Ga6Te3SeS2, neutral Te-on-S antisite in a sheet, 36-atom cell | PW91 (remark: doubtful) | electron affinity 3.90 eV
rock-salt RbCl (Fm-3m), (001) surface, 16.7 Å film | DFT-PBE | electron affinity 1.30 eV; vs lab value: RbCl (Fm-3m): electron affinity 0.5 eV (film, photoelectric yield with synchrotron radiation)
ScSbSeTe2 (R3m), nanosheet, 2-layer | DFT (LDA) (remark: doubtful) | electron affinity 4.07 eV
MoSeTe (P-3m1), nanosheet, 1 ML | DFT-r2SCAN (remark: doubtful) | electron affinity 3.49 eV
arsenic mononitride (Cmc21), nanosheet, 1 ML | HSE06@PBE | electron affinity 2.88 eV
TlGaSSe, nanosheet | PBE+D3(BJ) (remark: doubtful) | electron affinity 4.85 eV
(100) TiWO5 surface (Pmn21), film thickness 9.5 Å | DFT-r2SCAN | electron affinity 5.39 eV
ordered MoSe1.25S0.75, nanosheet | DFT-PBEsol (remark: doubtful) | electron affinity 3.83 eV